Computed values

compound & space group & case & functional & remark & volume [Å3/atom] & experiment \\
\hline
MoWTaTi & Cmm2, No. 35 & - & DFT-PBEsol & - & 16.0 & - \\
AgHSe & Aem2 & +2% biaxial strain in the (100) plane & r2SCAN+rVV10 & - & 20.4 & - \\
chalcopyrite-type zinc tin antimonide & - & - & HISS & - & 31.1 & - \\
Ni2TiSi & Fm-3m, No. 225 & - & DFT-r2SCAN & - & 11.8 & - \\
Pt2MoSe4Te2 & C2/m, No. 12 & - & optPBE-vdW & - & 24.4 & - \\
BeCsSb & P-6m2, No. 187 & - & DFT-r2SCAN & - & 32.3 & - \\
Sc2SiAl & Pmma & - & SevenNet-0 (machine-learned potential) & doubtful: it relaxed to a cell whose proportions differ from the given one's by over 8% & 18.5 & - \\
AlCo3Zr2 & R-3m, No. 166 & - & DFT-r2SCAN & - & 14.2 & - \\
Sc2AgAl & Cmcm & - & r2SCAN+D3(BJ)-ATM & - & 19.5 & - \\
Ni2TiTaGe4 & P4mm, No. 99 & pressure: 10 GPa & DFT-HSE06 & - & 13.8 & - \\
CrB-type scandium monosilicide & - & - & DFT-r2SCAN & - & 18.1 & - \\
Zn2AgCuRb2Se4 & C2/m, No. 12 & - & HISS & - & 27.5 & - \\
AlIn2P3 & P-3m1, No. 164 & (0001) plane strained biaxially by -1% & CHGNet 0.3.0 (machine-learned potential) & - & 19.7 & - \\
GaZn2Cu & Pmm2, No. 25 & - & HSE12s & - & 14.6 & - \\
PtAs2 (platinum diarsenide) & C2/c, No. 15 & - & DFT-PBEsol & - & 19.6 & PtAs2 (Pa-3): volume 17.70 Å³/atom (diffraction) \\
Zn3Mg3S2Te4 & P1, No. 1 & - & DFT (LDA) & - & 26.5 & - \\
Ru2N & P63/mmc, No. 194 & - & PET-OMat-S (machine-learned potential) & - & 11.2 & - \\
MgCu2GeSe3Te & Cm & - & DFT-PBEsol & - & 23.6 & - \\
W2TaHfSi2 & Fmm2, No. 42 & - & r2SCAN+SOC & - & 15.6 & - \\
Mn5Mg2STe6 & R3m, No. 160 & - & DFT-r2SCAN & not the ground state & 31.1 & - \\
zinc blende magnesium telluride & - & under uniaxial strain of -1.2% in the [001] direction & DFT-r2SCAN & - & 33.6 & unstrained MgTe (P63mc): volume 33.00 Å³/atom (diffraction) \\
β-molybdenum trioxide & - & - & DFT-HSE06 & - & 13.8 & MoO3 (Pnma): volume 12.69 Å³/atom (diffraction) \\
CsKSb2O4 & C2 & - & DFT-PBEsol & doubtful: it relaxed to a cell whose proportions differ from the given one's by over 8% & 22.2 & - \\
Ca2SnO4 & I4/mmm & - & rigid-ion Morse (force field) & - & 13.7 & Ca2SnO4 (Pbam): volume 13.02 Å³/atom (diffraction) \\